Simulation summary

compound  symmetry  case  theory  remark  resistivity ρ at 300 K [μΩ·cm]  measured
PdPtGeSi  #26  in the CoPtGeSi lattice  r²SCAN  -  14.1  -
SrIrCuZn  R3m  -  GGA-PBEsol  -  18.7  -
La$_{2}$Co$_{2}$I  #187  -  GGA-PBEsol  -  105.9  -
MgZr$_{2}$Rh  #99  -  r²SCAN  -  19.2  -
SrCaNiGa  #160  -  GGA-PBEsol  -  26.8  -
Mo$_{4}$Rh$_{3}$Pt  #42  -  r²SCAN  -  12.5  -
TiTaMo$_{2}$  #216  -  GGA-PBEsol  -  11.4  -
BaAu$_{2}$ZnGa  #119  -  GGA-PBEsol  -  32.3  -
ZrMoN  #31  in the TiMoN lattice  GGA-PBEsol  -  18.1  -
Nb5Ge  Cmmm  -  GGA-PBEsol  -  44.9  -
Ta$_{2}$RuAl$_{3}$  #194  -  GGA-PBEsol  -  50.7  -
PtNiSi  #156  uniaxially strained by +2.4% along [1$\bar{1}$00]  GGA-PBEsol  -  11.9  unstrained PtNiSi (P-62m): resistivity = 273 μΩ cm (polycrystal, 300 K, four-probe)
Mo2WAl  Fm-3m  on the lattice of Ti2WAl  GGA-PBEsol  -  20.7  -
LaYCu2  Amm2  -  GGA-PBEsol  -  74.7  -
ordered Ta$_{0.5}$Nb$_{0.5}$B$_{2}$  #47  superlattice with a 1 + 1 repeat  r²SCAN  -  11.7  -
TaTiW  Imma  on the lattice of ZrTiW  GGA-PBEsol  -  45.7  -
ordered Ta$_{2}$Ga$_{0.5}$In$_{0.5}$C  #187  in the Ta$_{4}$GaAlC$_{2}$ lattice  GGA-PBEsol  -  17.7  -
CaPdSiN  P4/nmm  -  GGA-PBEsol  -  27.5  -
ordered TiTa$_{0.5}$Nb$_{1.5}$  #156  in the Ti$_{2}$TaW$_{3}$ lattice  GGA-PBEsol  -  46.5  -
YZrSnC  #164  in the ScZrSnC lattice  r²SCAN  doubtful  30.2  -
A15 Zr3Au  Pm-3n  -  r²SCAN  -  49.8  -
W$_{2}$MoB$_{2}$  #127  -  GGA-PBEsol  -  19.6  -
SrYPt2  Amm2  -  GGA-PBEsol  -  15.9  -
MoB$_{2}$  #141  in the TaB$_{2}$ lattice  GGA-PBEsol  doubtful  68.2  unstrained MoB2 (hexagonal, P6/mmm): resistivity = 45 μΩ cm
delafossite PdCoO$_{2}$  -  ε = +1.5% along [0001], all other strain components zero  GGA-PBEsol  -  4.9  unstrained PdCoO2 (delafossite, R-3m): resistivity = 2100 μΩ cm (along c, 298 K)
AuPd$_{2}$In  #123  -  r²SCAN  -  10.3  -
Al9RhMoW  P312  -  r²SCAN  -  44.6  -
ScHfW$_{4}$  #216  -  GGA-PBEsol  -  17.2  -
Al$_{2}$B  #166  -  GGA-PBEsol  -  5.7  -
MgPd2Ag  Fm-3m  -  r²SCAN  -  3.5  -
Pd$_{5}$AgSi  #123  -  GGA-PBEsol  -  6.3  -
HfPdIn  P63/mmc  -  GGA-PBEsol  -  26.0  -